Computed values

Crystal & Symmetry & Case & observed & Theory & Remark & Result \\
\hline
Hf3O4S2Te2Zr & P1 & - & - & MACE-MPA-0 (machine-learned potential) & - & E_f -2.30 eV atom⁻¹ \\
magnesium metasilicate & R32 & tin substitutional on silicon, 1 in 8 & - & SCAN & doubtful: it includes the strain energy of another functional's geometry & substitution energy 3.57 eV \\
wurtzite silicon carbide(11-20) & - & 6.2 Å film, hydrogen-capped & bulk SiC (2H, P63mc): band gap = 3.2 eV & PBE+D3 & - & theoretical bandgap 3.40 eV \\
lanthanum oxyselenide & P-3m1 & sulfur substitutional on selenium, 1 in 6 & - & WC & doubtful: it includes the strain energy of another functional's geometry & substitution energy -0.47 eV \\
CdGaInSe4 & I-4 & - & - & HSE03 & - & theoretical bandgap 1.80 eV \\
α-magnesium antimonide & - & neutral copper interstitial, 30-atom cell, Sb-rich & - & MACE-MPA-0 (machine-learned potential) & - & formation enthalpy 0.59 eV \\
H5As2PO10 & P-1 & - & - & MACE-MPA-0+D3(BJ) (machine-learned potential) & - & shear modulus (VRH average) 18.63 GPa; Young's modulus (Voigt–Reuss–Hill average) 46.22 GPa; highest Gamma-point phonon wavenumber of the calculated cell 3270 cm^-1; E_mix (ref. H5As3O10 and H5P3O10, both P-1) 53.05 meV/atom; ν (Hill average) 0.240 \\
WMo3S5Se3 & Pm & neutral Se vacancy (next to 2 Mo and 1 W), 24-atom cell & - & HSE06@PBE & - & theoretical largest E_g near the Fermi energy 0.842 eV; theoretical E_gap (HOMO-LUMO) 0.842 eV \\
titanium orthosilicate & P2 & neutral missing titanium atom (site 2 of 3), 36-atom cell, from the pure elements & - & DFT-PBE & - & formation enthalpy 14.71 eV \\
BiSr2(100) & I4/mmm & 5.0 Å film & - & DFT-PBEsol & - & VBM depth below vacuum 2.38 eV \\
HfFeGe & P-62m & (10-10) surface, 11.2 Å film & - & CHGNet 0.3.0 (machine-learned potential) & - & surface energy γ 1.39 J m⁻² \\
indium nitride(110) & F-43m & 12.5 Å film & InN (P63mc): electron affinity = 5.8 eV & DFT-r2SCAN & - & E_vac − E_CBM 4.83 eV \\
tetragonal iron(II) telluride & - & freestanding sheet, 1 layer & FeTe (P4/nmm): work function = 4.43 eV (film, 10 layers, (001) face, UPS) & DFT-PBE & - & work function 4.20 eV \\
NaCl-type sodium iodide(110) & - & 11.3 Å film & - & DFT-r2SCAN & - & surface energy γ 0.24 J m⁻² \\
RuPt & Pmn21 & - & - & DFT-r2SCAN & - & volume per atom 14.5 Å^3/atom \\
C40 tantalum disilicide & - & - & - & DFT-r2SCAN & - & N(E) within ~0.4 eV of E_F 0.282 states/eV per atom \\
Ag5CuGe2 & Pmm2 & - & - & PBE+SOC & - & N(E) within ~0.4 eV of E_F 0.266 states/eV per atom \\
HfSe8Sn3 & P-3m1 & - & - & DFT-r2SCAN & doubtful: it includes the strain energy of another functional's geometry & E_mix (ref. SnSe2 and HfSe2, both P-3m1) 44.08 meV/atom \\
CoTe2Zn(10-10) & P-3m1 & 10.9 Å film & - & SevenNet-l3i5 (machine-learned potential) & - & surface energy γ 0.26 J m⁻² \\
Hf6O16TiZr & Amm2 & - & - & DFT-PBEsol & - & crystal density 9.337 g/cc; mean nearest-neighbour (NN) spacing 2.008 Å; lattice parameter a 7.127 Å; unit-cell parameter b 7.090 Å; cell length c 10.32 Å; mean bond length at the Ti site for 4-fold coordination 1.879 Å \\
δ-hafnium nitride & - & - & - & AM05 & - & N(E) within ~0.4 eV of E_F 0.276 states/eV per atom \\
TaNb3O8 & Cmmm & Cl substituting for O (site 2 of 3), 1 in 16 & - & DFT-PBE & - & substitution energy 2.71 eV \\
MoSeTe & P-3m1 & freestanding sheet, 2 layers & - & DFT (LDA) & - & theoretical bandgap 0.64 eV \\
CsICl2 & R-3m & - & a = 6.326, c = 12.212 Å (diffraction) & DFT (LDA) & - & lattice parameter a 6.001 Å; cell length c 12.01 Å \\
InB3P2Sb2 & R3m & Mg substituting for In, 1 in 4 & - & PW91 & doubtful: it includes the strain energy of another functional's geometry & substitution energy -0.99 eV \\
Cd3Hg2S2Te3 & Cm & - & - & SevenNet-0 (machine-learned potential) & - & E_f -0.36 eV atom⁻¹ \\
Ge2PbSi(11-20) & R3m & 6.3 Å film & - & DFT-PBE & - & N(E) within ~0.2 eV of E_F 0.279 states/eV per atom \\
AsIIr & P3m1 & freestanding sheet, 2 layers & - & DFT-PBE & doubtful & work function 4.32 eV \\
AlInO3(11-20) & R3c & 7.7 Å film & - & HSE06@PBE & - & theoretical bandgap 3.30 eV \\
MgO5Zn4 & Imm2 & - & - & r2SCAN+D3(BJ)-ATM & - & E_f -1.88 eV atom⁻¹ \\
Si4TaTi2V & Pmm2 & lead substitutional on vanadium, 1 in 4 & - & DFT-PBE & - & lattice parameter a 3.624 Å; unit-cell parameter b 7.432 Å; cell length c 4.504 Å; ⟨d⟩ from the doped site to its 12 NNs 2.965 Å; per-atom volume change ΔV/V_0 3.892 % \\
GaSbZr2(010) & Amm2 & 7.7 Å film & - & DFT-PBEsol & - & N(E) within ~0.2 eV of E_F 0.934 states/eV per atom \\